Within optB88-vdW, Pb$_7$Se$_5$Te$_2$ [R$\bar{3}$m] is found to have a theoretical minimum direct energy gap of 0.462 eV.

Within HSE06, CdZn$_3$STe$_3$ [R3m] is found to have a theoretical minimum direct energy gap of 1.769 eV.

In$_2$Ti$_2$O$_7$ [C2/m] (-2% biaxial strain in the (001) plane) was studied in HSE06, where its theoretical minimum direct energy gap equals 4.974 eV, its ΔE vs. the undeformed cell equals 7.871 meV atom⁻¹ and its average in-plane normal stress (+ tensile, − compressive) equals -4.680 GPa.

Ga$_4$NAs$_2$Sb [I$\bar{4}$2m] (at 0.5 GPa) was studied in HSE06, where its theoretical minimum direct energy gap equals 1.031 eV.

In$_2$GaAlP$_4$ [Cm] was studied in evGW0@r2SCAN, where its theoretical minimum direct energy gap equals 2.123 eV.

CsPbCO$_3$F [P$\bar{6}$m2] (+1.5% biaxial strain in the (0001) plane, other dimensions held) was studied in LMBJ, where its theoretical minimum direct energy gap equals 5.557 eV.

Within DD-RSH-CAM, ZnHfO$_3$ [R3c] is found to have a theoretical minimum direct energy gap of 6.774 eV.

TiAuGa [F$\bar{4}$3m] was studied in TPSSh, where its theoretical minimum direct energy gap equals 1.288 eV.

Measurements on AgAlTe2 (I-42d) at ambient pressure find a band gap of 2.27 eV. Within r2SCAN, chalcopyrite AgAlTe$_2$ (at 4 GPa) is found to have a theoretical minimum direct energy gap of 1.997 eV.

Within HSEsol, Tl$_2$CaF$_4$ [I4/mmm] is found to have a theoretical minimum direct energy gap of 4.957 eV and an orientationally averaged effective hole mass (harmonic average) of 1.566 mₑ.

KCuH$_2$ [C2/m] (+1% uniaxial strain along [001]) was studied in HSE06, where its theoretical minimum direct energy gap equals 2.588 eV.

Zr$_3$GeO$_8$ [P$\bar{4}$3m] was studied in PBEsol, where its theoretical minimum direct energy gap equals 4.088 eV.

When unstrained Cd2ZnSe3 (alloy, P63mc) is measured, the band gap is 1.99 eV (295 K, photoluminescence). Cd$_2$ZnSe$_3$ [P3m1] (on the lattice of Cd2ZnS3) was studied in HSE06, where its theoretical minimum direct energy gap equals 1.953 eV.

Within TPSSh, Cs$_2$HgGeS$_4$ [C2] is found to have a theoretical minimum direct energy gap of 3.045 eV.

PbMg$_4$Te$_2$Se$_3$ [Cm] was studied in HSE06, where its theoretical minimum direct energy gap equals 2.766 eV.

Within HLE17, GaAl2As3 [Imm2] (at 1 GPa) is found to have a theoretical minimum direct energy gap of 1.847 eV.